Within rev-vdW-DF2, Al₃N₂Sb (P3m1) (in the unit cell of Al₃N₂As) is found to have a density of states within about 0.2 eV of the Fermi level of 0.422 states/eV per atom.
Within r2SCAN+SOC, HfNbV₄ (F4̄3m) is found to have a density of states within about 0.2 eV of the Fermi level of 1.829 states/eV per atom.
Within optB86b-vdW, β-BaZn2As2 (I4/mmm) is found to have a density of states within about 0.2 eV of the Fermi level of 0.048 states/eV per atom.
TaZrC2 (Pmmn) (on the lattice of TaNbC2) was studied in r²SCAN, where its density of states within about 0.2 eV of the Fermi level equals 0.247 states/eV per atom.
CdGaSn₂ (P4/mmm) was studied in HISS (remark: doubtful), where its density of states within about 0.2 eV of the Fermi level equals 0.380 states/eV per atom and its mean Fermi velocity equals 11.31 10⁵ m/s.
Zr₂TiCu (P4/mmm) (under biaxial strain of +3% in the (100) plane, other dimensions fixed) was studied in r²SCAN, where its density of states within about 0.2 eV of the Fermi level equals 0.808 states/eV per atom, its mean Fermi velocity equals 2.684 10⁵ m/s, its energy relative to the unstrained cell equals 25.96 meV/atom and its mean in-plane stress, positive in tension equals 6.863 GPa.
InGa₂PSb₂ (P3m1) (external pressure of 2 GPa) was studied in HSE, where its density of states within about 0.2 eV of the Fermi level equals 0.045 states/eV per atom.
hcp Al (P63/mmc) was studied in BEEF-vdW, where its density of states within about 0.2 eV of the Fermi level equals 0.412 states/eV per atom, its mean Fermi velocity equals 14.96 10⁵ m/s, its Drude plasma energy (mean over directions) equals 12.68 eV, its Drude plasma energy (in the basal plane) equals 12.44 eV, its Drude plasma energy (along c) equals 13.16 eV and its resistivity times mean free path, ρλ (mean over directions) equals 4.801 10⁻¹⁶ Ω m². Experiment gives Al (Fm-3m) a plasma energy of 14.8 eV, a plasma energy of 15 eV and a product of resistivity and mean free path of 7.6 10⁻¹⁶ Ω m² (single crystal, by Fuchs' model, residual resistivity against thickness).
RhCu2Mg3 (P4/mmm) was studied in r²SCAN, where its density of states within about 0.2 eV of the Fermi level equals 0.317 states/eV per atom.
Mg2CoAg (P4/mmm) (on the lattice of Mg2PtAg) was studied in r²SCAN, where its density of states within about 0.2 eV of the Fermi level equals 0.282 states/eV per atom, its spin polarisation near the Fermi level equals 7.46 % and its largest spin moment on one atom equals 1.800 μB.
Within DFT-LDA, TiPdIn (Cmcm) (in the unit cell of HfPdIn) is found to have a density of states within about 0.2 eV of the Fermi level of 1.025 states/eV per atom and a largest spin moment on one atom of 0.000 μB.
Within DFT-LDA, RhCu₂Al₂ (Cm) is found to have a density of states within about 0.2 eV of the Fermi level of 0.322 states/eV per atom.
Within r2SCAN+SOC, HfAgZn2 (Fm-3m) is found to have a density of states within about 0.2 eV of the Fermi level of 0.438 states/eV per atom and a mean Fermi velocity of 5.464 10⁵ m/s.
Within rMS-RPBEl, FeCd₂ (Cmcm) (in the unit cell of FeZn₂) is found to have a density of states within about 0.2 eV of the Fermi level of 0.330 states/eV per atom, a spin polarisation near the Fermi level of -23.58 % and a largest spin moment on one atom of 2.371 μB.
Within rSCAN, TaMoW₂ (Fm3̄m) (in the unit cell of TaNbW₂) is found to have a density of states within about 0.2 eV of the Fermi level of 0.380 states/eV per atom and a mean Fermi velocity of 7.846 10⁵ m/s.
Within vdW-DF-cx, YHfB4 (Immm) is found to have a density of states within about 0.2 eV of the Fermi level of 0.206 states/eV per atom.
Within HSE, NbW (Fd3̄m) is found to have a density of states within about 0.2 eV of the Fermi level of 0.613 states/eV per atom and a mean Fermi velocity of 7.959 10⁵ m/s.
Within HSE, SnGe₇C₂ (I4̄m2) (under biaxial strain of +2% in the (100) plane) (remark: doubtful) is found to have a density of states within about 0.2 eV of the Fermi level of 0.151 states/eV per atom.
LaZnAl₂Si (I4mm) was studied in HSE, where its density of states within about 0.2 eV of the Fermi level equals 0.430 states/eV per atom.
Cu₂TeS (Cmc2₁) (in the unit cell of Ag₂TeS) was studied in GGA-PBEsol (remark: doubtful: a control may not isolate what it is meant to, or may not be quite as described), where its density of states within about 0.2 eV of the Fermi level equals 0.250 states/eV per atom.
Pt3Al (Fm-3m) was studied in rev-vdW-DF2, where its density of states within about 0.2 eV of the Fermi level equals 0.581 states/eV per atom and its mean Fermi velocity equals 4.262 10⁵ m/s.
Within TPSS, YAl2 (P6/mmm) (+2% biaxial strain in the (0001) plane) is found to have a density of states within about 0.2 eV of the Fermi level of 0.402 states/eV per atom, a mean Fermi velocity of 5.743 10⁵ m/s and a mean in-plane stress, positive in tension of 2.806 GPa.
ZrFe₄Pd (F4̄3m) was studied in r2SCAN+SOC, where its density of states within about 0.2 eV of the Fermi level equals 0.755 states/eV per atom, its largest spin moment on one atom equals 2.610 μB and its largest orbital moment on one atom, in size equals 0.045 μB.
Within optB88-vdW, Mo7Ir (Pm-3) (remark: doubtful) is found to have a density of states within about 0.2 eV of the Fermi level of 0.750 states/eV per atom.